Simulation summary

Q: What does r²SCAN give for Pb2Al6SnSi6O24 (P3) (remark: with most of the surface rearranged)?
A: The flatness of the equilibrium shape is 1.

Task: estimate the HSE result for Tl3Ta3O10 (I4_1/amd).
Answer: theoretical least direct gap 1.25 eV and theoretical band gap with spin-orbit coupling 0.99 eV

Task: estimate the r²SCAN result for ZrGeSi (Cmcm).
Answer: formation energy -0.65 eV/atom

Q: What does r²SCAN give for Gd2Mo3O12 (P2_13) (remark: the magnetic order is undecided)?
A: The magnetic moment is 0.00 μB/atom.

Task: estimate the r2SCAN+rVV10 result for K2La2Se3 (R-3m).
Answer: shear modulus 7 GPa and Young's modulus 19 GPa

Q: What does evGW0 from r2SCAN give for Li2CdSiSe4 (P-42_1m)?
A: The least direct gap by evGW0 is 3.92 eV.

Q: What does GGA-PBEsol give for the Rh3In5SiTe(0 1 0) surface (Fmm2)?
A: The surface energy is 1.04 J/m2.

Task: estimate the the study of adsorption in HSE06+D4 (starting from r2SCAN's structures) result for the NiCu8P3(0001) surface (P6_3).
Answer: adsorption energy of H by HSE06+D4 0.15 eV

Q: What does r²SCAN give for Si2B2O7 (P2_1/c)?
A: The density is 3.89 g/cm³, the energy above competing phases is 216 meV/atom and the cohesive energy is 6.37 eV/atom.

Q: What does r2SCAN+rVV10 give for MgSn2F10·2H2O (P-1)?
A: The shear modulus is 20 GPa and the Young's modulus is 47 GPa.

Task: estimate the HSE result for CsLiO (Pnma).
Answer: theoretical least direct gap 3.85 eV, theoretical band gap with spin-orbit coupling 3.70 eV, density 4.41 g/cm³ and energy above competing phases 52 meV/atom

Q: What does r2SCANh give for Sr15SnW8O40 (P1)?
A: The theoretical band gap is 3.26 eV.

Q: What does r²SCAN give for Ag16Cu8SbO4(PO4)7 (P1)?
A: The bulk modulus is 76 GPa.

Task: estimate the r²SCAN result for V13S24 (R-3).
Answer: mean surface energy of the equilibrium shape 0.31 J/m², share of the equilibrium shape on its main form of face 55 %, flatness of the equilibrium shape 1.69, elongation of the equilibrium shape 1, sphericity of the equilibrium shape 0.87 and formation energy of a 5 nm particle -1.026 eV per atom

Task: estimate the r²SCAN result for the (130) surface of Zr3Ni2Si3 (Cmcm) (no spin).
Answer: work function 4.13 eV

Task: estimate the r²SCAN result for the Cu2ZnSiS4(0 1 0) surface (Pmn2_1).
Answer: ionization potential 5.10 eV

Q: What does HSE06 with spin-orbit coupling give for CuHg2Be2GaTe6 (P21)?
A: The excess of the least direct gap over the band gap by HSE06 with spin-orbit coupling is 0.00 eV and the narrowing of HSE06's band gap by spin-orbit coupling is 0.21 eV.

Task: estimate the r²SCAN result for ScCoSi (Pnma).
Answer: volume 14.8 Å³/atom

Task: estimate the HSE result for SrO2 (C2/c).
Answer: volume 15.2 Å³/atom
Experiment gives SrO2 (I4/mmm) a volume of 13.76 Å³/atom (diffraction).

Task: estimate the HSE result for trirutile FeTa2O6.
Answer: theoretical least direct gap 2.52 eV and theoretical band gap with spin-orbit coupling 2.45 eV

Q: What does r²SCAN give for the (0001) surface of Zr2Be4H3 (P6/mmm)?
A: The surface energy is 2.10 J/m2.

Task: estimate the r2SCAN+rVV10 result for Zr2O2SeS (P2_1).
Answer: volume 16.0 Å³/atom

Task: estimate the r²SCAN result for the UV2O8(0 1 1) surface (Pnma).
Answer: adsorption energy of H on an anion -0.56 eV

Q: What does r2SCAN+U+rVV10 give for Ag2MnTeO6 (R3)?
A: The formation energy is -1.11 eV/atom.

Task: estimate the r²SCAN result for Ag11V4O16 (P-1).
Answer: bulk modulus 63 GPa

Task: estimate the r²SCAN result for MoO3 (P2_12_12_1).
Answer: volume 15.0 Å³/atom
In the lab, MoO3 (Pnma) shows a volume of 12.69 Å³/atom (diffraction).

Task: estimate the r²SCAN result for AlAsSe (Pm).
Answer: electronic permittivity by r2SCAN 6.11

Task: estimate the r²SCAN result for LaTiGe3 (P6_3/mmc).
Answer: formation energy -0.78 eV/atom

Task: estimate the r²SCAN result for the HfZrO4(0 1 0) surface (P2/c).
Answer: adsorption energy of whole H2 in r2SCAN -0.15 eV

Q: What does HSE give for Sn7Nb12O44 (P-1)?
A: The theoretical least direct gap is 4.25 eV.

Task: estimate the r²SCAN result for Na7Bi2Nb5O21 (R-3).
Answer: density 4.95 g/cm³, energy above competing phases 10 meV/atom and cohesive energy 5.28 eV/atom

Q: What does r2SCAN+rVV10 give for BaMg3CrO4(PO4)2 (P-3)?
A: The magnetic moment is 0.00 μB/atom.